Computed values

formula & symmetry & system & method & remark & result & expt. \\
\hline
β′-NbRu & - & ε_[110] = +1.2%, uniaxial & PET-OMat-S (machine-learned potential) & - & cell volume per atom 16 A^3/atom & unstrained NbRu (P4/mmm): volume = 15.88 Å³/atom (diffraction) \\
InGa4N5 & R3m & +4.5% shear strain between [11-20] and [1-100] & r2SCAN & - & calculated band gap E$_g$ 0.7 eV & In0.20Ga0.80N (alloy, P63mc): band gap = 2.4 eV (film, 298 K, n-type, corrected for Fermi energy using interpolated electron mass, resonant Raman scattering) \\
S$_4$Se$_2$W$_3$ & - & 2D sheet, +3% uniaxial strain along the shortest lattice vector, other dimensions fixed & Stillinger-Weber (force field) & - & strain energy 9.999 meV/atom; 2D uniaxial stress σ (positive in tension) 3.550 N/m & - \\
ordered ZnMo$_{0.5}$W$_{0.5}$O$_4$ & I$\bar{4}$ & - & PBE & doubtful & harmonic mean of the directional hole effective masses 5.292 m0 & - \\
ordered Si$_{0.5}$Ge$_{0.5}$ & Imm2 & - & LDA & - & cell volume per atom 22 A^3/atom & - \\
ordered Hg$_{0.5}$Zn$_{0.5}$Se$_{0.5}$Te$_{0.5}$ & P3m1 & - & PET-MAD-S 1.6 (machine-learned potential) & - & bulk modulus B 47 GPa & - \\
Mg4As2S & P4/mmm & - & PBEsol & - & ΔH$_f$ -0.6 eV atom⁻¹ & - \\
InGaPAs & P3m1 & at 1 GPa & PBE & - & calculated band gap E$_g$ 0.0 eV & - \\
S$_{10}$Sn$_4$Zr & P$\bar{3}$m1 & (0001) biaxial strain, ε = -1.6% & GLLB-SC & - & calculated band gap E$_g$ 1.9 eV & - \\
YAl4N5 & C2/m & - & PBEsol & - & bulk modulus B 186 GPa & - \\
AsTa & I4$_1$md & - & PET-OMat-S (machine-learned potential) & without LO-TO splitting & highest optical phonon frequency at Γ 254 cm⁻¹ & highest zone-centre phonon = 260.9 cm⁻¹ (non-centrosymmetric body-centred tetragonal, single crystal, 300 K, polarized Raman scattering) \\
AsCa$_4$CsO$_3$ & P$\bar{6}$m2 & - & r2SCAN & - & cell volume per atom 25 A^3/atom & - \\
AsB$_4$PSb$_2$ & P$\bar{4}$2m & - & PBE+D3(BJ) & - & harmonic mean of the directional hole effective masses 0.266 m0 & - \\
ordered Al$_{1.5}$Ga$_{0.5}$S$_3$ & R3 & - & MACE-MPA-0+D3(BJ) (machine-learned potential) & - & ΔH$_f$ -1.0 eV atom⁻¹ & - \\
La$_2$O$_3$ & P$\bar{3}$m1 & (10$\bar{1}$0) biaxial strain, ε = +2.4% & PET-MAD-S 1.6 (machine-learned potential) & - & strain energy 5.406 meV/atom; mean biaxial stress (tension positive) 2.284 GPa & - \\
Ga4AsP3 & P-43m & +1.2% uniaxial strain along [110] & HSE06@PBE & - & calculated E$_g$ (direct) 1.836 eV & - \\
N$_2$SiZn & P$\bar{6}$m2 & - & optB86b-vdW & - & cell volume per atom 12 A^3/atom & - \\
ordered W$_{0.5}$Mo$_{0.5}$S$_2$ & R3m & ε_[11$\bar{2}$0] = +2%, uniaxial & GFN1-xTB (tight binding) & doubtful: it relaxed to a cell whose proportions differ from the given one's by over 8% & conduction-band effective mass 0.83 m0 & - \\
TiSeS & P-3m1 & +1.6% uniaxial strain along [11-20], other dimensions held & PBE+D3(BJ) & - & average distance from each atom to its closest neighbor 2.474 Å; shortest Se–neighbor distance in the first coordination shell 2.528 Å; d$_{max}$ from Se to its first coordination shell 2.538 Å & - \\
InBiSTe2 & - & sheet & PBE & - & ΔH$_f$ -0.2 eV atom⁻¹ & - \\
ordered In$_{0.5}$Ga$_{0.5}$P & P3m1 & (0001) biaxial strain, ε = -3% & LDA & - & calculated band gap E$_g$ 0.6 eV & unstrained In0.5Ga0.5P (alloy, F-43m): band gap = 1.98 eV \\
Ni & - & ISPIN = 1 & LDA & doubtful: it includes the strain energy of another functional's geometry & relative energy E$_{rel}$ (FM-initialized state taken as zero) 42.40 meV per Ni atom & - \\
InNi$_2$O$_6$V & R3 & - & PBE+U & - & length of lattice vector a 5.190 Å; length of lattice vector c 13.98 Å & - \\
InN$_4$Sc$_2$Y & R$\bar{3}$m & (10$\bar{1}$0) biaxial strain, ε = -1% & PBEsol & - & length of lattice vector a 3.285 Å; length of lattice vector c 31.39 Å; mass per unit volume 5.985 g cm⁻³; average distance from each atom to its closest neighbor 2.267 Å; shortest Y–neighbor distance in the first coordination shell 2.358 Å; d$_{max}$ from Y to its first coordination shell 2.369 Å & - \\
CuH$_3$Zn & Pm$\bar{3}$m & under an applied pressure of 12 GPa & PBE & - & N(E$_F$) 0.213 states/eV per atom & - \\
Li$_2$N$_2$Sn & P$\bar{3}$m1 & - & TPSS & - & calculated E$_g$ (direct) 2.159 eV & - \\
InGaS2 & - & sheet & r2SCAN & doubtful & EA 4.4 eV & - \\
BaO$_3$Ta & Pm$\bar{3}$m & - & PET-MAD-S 1.6 (machine-learned potential) & - & v$_L$ (polycrystal) 5.895 km/s; polycrystalline transverse sound velocity 3.346 km/s; elastic Debye temperature θ$_D$ 463.5 K & - \\
MoTe2 & - & sheet, +1.5% biaxial strain in its plane & PBEsol & - & mean density of states in a window of roughly ±0.2 eV centred on E$_F$ 0.240 states/eV per atom; strain energy 5.770 meV/atom; mean in-plane stress (σ$_{xx}$ + σ$_{yy}$)/2 (negative in compression) 1.785 N/m & - \\
MoAl3 & I4/mmm & - & MACE-MPA-0 (machine-learned potential) & without LO-TO splitting & highest optical phonon frequency at Γ 325 cm⁻¹ & - \\
ordered In$_{0.5}$Al$_{0.5}$N & P3m1 & - & PBE & - & cell volume per atom 13 A^3/atom & - \\
rock-salt CHf & - & +3% biaxial strain parallel to (110), zero out-of-plane strain & MACE-MPA-0 (machine-learned potential) & without LO-TO splitting & highest optical phonon frequency at Γ 330 cm⁻¹ & - \\